Computed values

r2SCAN+D3(BJ) predicts that HfTiSe2Te2 (P3m1) (-1% biaxial strain in the (0001) plane) has a (0001) out-of-plane strain of 0.527 %.

DFT-PBEsol predicts that MnZn (Pm-3m) (+2% biaxial strain in the (110) plane) has a calculated energy band gap of 0.00 eV.

DFT-PBEsol predicts that Al3P2As (P3m1) (-1.6% biaxial strain in the (0001) plane) has a volume of 20.8 Å³ per atom.

rev-vdW-DF2 predicts that ordered Ta0.5Nb0.5MoS4 (Imm2) (+1% biaxial strain in the (010) plane) (remark: doubtful) has a density of states N(E) averaged over approximately E_F ± 0.4 eV of 0.348 states/eV per atom.

MACE-MPA-0 (machine-learned potential) predicts that ordered In0.5Al0.5As0.5Sb0.5 (P3m1) (remark: without LO-TO splitting) has a maximum zone-center phonon frequency (no LO-TO splitting) of 275 cm⁻¹.

PBEsol+SOC predicts that Ag (Im-3m) (remark: doubtful) has a density of states N(E) averaged over approximately E_F ± 0.2 eV of 0.299 states/eV per atom.

DFT-PBEsol predicts that PbAl2TiO6 (I-42m) has a density of 6.666 g/cm3, a ⟨d_NN⟩ of 1.973 Å, a unit cell dimension a of 5.227 Å, a unit cell dimension c of 7.385 Å and an avg. NN distance at the Ti site (4 neighbors) of 1.990 Å.

GLLB-SC predicts that ordered Ge0.5Si0.5C (P-4m2) (-1.5% biaxial strain in the (001) plane) has a calculated energy band gap of 2.40 eV.

DFT-PBE gives In2Ga2P3Sb (Pm) a density of 4.720 g/cm3, a ⟨d_NN⟩ of 2.491 Å, a unit cell dimension a of 6.799 Å, a unit-cell edge length b of 4.131 Å, a unit cell dimension c of 7.314 Å and a lattice parameter β (conventional cell) of 90.37 degrees.

DFT (LDA) gives rocksalt TiN (at 12 GPa) a volume of 8.8 Å³ per atom. Measurements on TiN (Fm-3m) at ambient pressure find a volume of 9.49 Å³/atom (diffraction).

DFT-PBEsol gives WReO6 (Cmmm) an enthalpy of formation of -1.90 eV atom⁻¹.

DFT-PBEsol gives WVC2 (Pmm2) (+1% biaxial strain in the (001) plane) a calculated energy band gap of 0.00 eV.

DFT-r2SCAN predicts that YF3 (Pm-3m) has a calculated energy band gap of 7.99 eV.

LAK gives TiIrPb (P-62m) (at 2 GPa) a density of states N(E) averaged over approximately E_F ± 0.2 eV of 0.784 states/eV per atom.

DFT-PBE predicts that VWO5 (Pmma) has an enthalpy of formation of -2.12 eV atom⁻¹.

DFT-r2SCAN gives Nb3Ir (Pm-3n) (-1.2% biaxial strain in the (001) plane) a density of 11.67 g/cm3, a ⟨d_NN⟩ of 2.629 Å, a shortest Ir–X distance (X in the first shell) of 2.843 Å, a first-shell Ir bond distance (max.) of 2.886 Å and a (001) out-of-plane strain of 0.705 %. Measurements on unstrained Nb3Ir (Pm-3n) find a density of 11.52 g/cm³.

PET-MAD-S 1.6 (machine-learned potential) predicts that Li5AgCl6 (P-3m1) (-4.5% uniaxial strain along [1-100]) has a strain-induced change in total energy of 6.057 meV per atom and a tension-positive uniaxial stress of -2.493 GPa.

MACE-MPA-0 (machine-learned potential) gives MoPtNi (Imm2) a Hill-averaged shear modulus G_H of 122.3 GPa, an isotropic Young's modulus in the Voigt–Reuss–Hill (VRH) scheme of 320.4 GPa, a VRH Poisson's ratio of 0.310, a longitudinal wave speed c_L in a polycrystal of 5.675 km s⁻¹, a transverse acoustic velocity v_T in polycrystalline form of 2.976 km s⁻¹ and an elastic-constant Debye temperature T_D of 410.9 K.

DFT (LDA) predicts that YPtGa (P-62m) has an enthalpy of formation of -1.13 eV atom⁻¹.

r2SCAN+rVV10 predicts that ordered Si1.5Ge1.5N4 (Cc) (+5.4% shear strain between [001] and [010]) (remark: doubtful) has a directionally averaged hole effective mass (harmonic mean) of 1.493 m_e.

optB88-vdW gives ordered WSe1.5Te0.5 (P2_1/m) a CBM effective mass of 0.58 m_e.

vdW-DF-C09 gives a sheet of ZrSSe (-1.6% biaxial strain in its plane) (remark: doubtful) a CBM depth below vacuum of 5.21 eV.

optB88-vdW predicts that 2H-WTe2 (P63/mmc) has a volume of 26.5 Å³ per atom.

DFT (LDA) gives ordered Ta0.75Nb0.25C (Pm-3m) (remark: doubtful) a density of states N(E) averaged over approximately E_F ± 0.2 eV of 0.344 states/eV per atom.

DFT (LDA) predicts that AgF (Fm-3m) (on the lattice of NaF) has an average Fermi velocity of 2.479 10⁵ m/s, a C11 of 299.9 GPa, a C12 of 183.2 GPa and a C44 of -37.15 GPa.

DFT-PBE gives β-quartz SiO2 (+1.5% biaxial strain in the (10-10) plane) (remark: doubtful) a directionally averaged hole effective mass (harmonic mean) of 2.887 m_e.

optB86b-vdW predicts that ordered PdNiGe0.5Si1.5 (Pm) (+3% biaxial strain in the (001) plane, other dimensions held) has a density of states N(E) averaged over approximately E_F ± 0.2 eV of 0.299 states/eV per atom.

DFT-PBEsol predicts that LaCo5 (Cccm) (-3.6% uniaxial strain along [010]) has a density of states N(E) averaged over approximately E_F ± 0.4 eV of 1.285 states/eV per atom, a near-E_F spin polarization of -64.47 % and a largest atomic spin magnetic moment of 1.521 μB. When unstrained LaCo5 (P6/mmm) is measured, the ordered moment is 1.76 μB (for Co, 293 K, time-of-flight neutron powder diffraction).

DFT-PBEsol predicts that MgS (P63mc) (-1.5% biaxial strain in the (11-20) plane) (remark: without LO-TO splitting) has a maximum zone-center phonon frequency (no LO-TO splitting) of 396 cm⁻¹. As measured, unstrained MgS (Fm-3m) has a highest zone-centre phonon of 240 cm⁻¹ (infrared spectroscopy).

DFT-PBEsol gives InAl2Sb2As (Imm2) a lowest zone-center optical phonon frequency (negative if imaginary) of 55.44 cm⁻¹.

SevenNet-l3i5 (machine-learned potential) gives cubic perovskite SrNbO3 (Pm-3m) (-2.25% biaxial strain in the (110) plane) a strain-induced change in total energy of 11.95 meV per atom and a half-trace of the in-plane stress tensor (compression negative) of -6.442 GPa.

DFT-r2SCAN predicts that AlB2-type HoB2 (+2% biaxial strain in the (0001) plane) has an average Fermi velocity of 5.831 10⁵ m/s, a largest atomic spin magnetic moment of 3.967 μB, a strain-induced change in total energy of 11.44 meV per atom and a half-trace of the in-plane stress tensor (compression negative) of 7.629 GPa.